DFT results

At the LDA level, Al-site Mg (next to 2 As and 2 P) in Ga₃Al₂P₃As₂ in Cm (dopant: Mg, 16.7%) shows a theoretical widest gap near the Fermi level of 1.247 eV and a theoretical gap between filled and empty levels of 0.000 eV. At the PBE level, a sheet of MoAsF in R3m (2 layers) (remark: doubtful) shows an electron affinity of 5.0 eV. According to PBEsol, Ge-site Sb in GeSi₄C₅ in I-4 (1 out of 4) has a substitution energy of 2.5 eV. At the HSE06 level, CaGe2 in P-3m1 shows a theoretical band gap of 0.0 eV. At the PBE+D3(BJ) level, a sheet of BiSbSeTe2 in R3m (1 layer) shows a theoretical smallest direct gap of 1.074 eV. At the PBEsol level, zirconium titanate in I4₁md shows a volume of 12 Å³/atom. At the r2SCAN level, a neutral Sn-on-Cu antisite in NiAs-type SnCu in P63/mmc (32-atom cell, Cu-rich) (remark: doubtful) shows a formation energy of 1.4 eV. At the PBE level, L10 MnGa(110) in P4/mmm (film 5.7 angstroms in thickness) shows a theoretical band gap of 0.0 eV. According to PBEsol, NaGdSSe in R3m has a volume of 24 Å³/atom. At the PW91 level, pyrite iron disulfide(001) (film 10.7 angstroms in thickness) (remark: doubtful: it includes the strain energy of another functional's geometry) shows a surface energy of 1.1 J/m2. According to MACE-MPA-0 (machine-learned potential), rock-salt lanthanum arsenide in Fm-3m has a volume of 30 Å³/atom. In the lab, it shows a volume of 29.09 Å³/atom (diffraction). According to WC, ScBiAlGaO6 in R3 (remark: doubtful: it includes the strain energy of another functional's geometry) has an energy of mixing from ScBiAl2O6 and ScBiGa2O6 in the R3 structure of 8.591 meV/atom.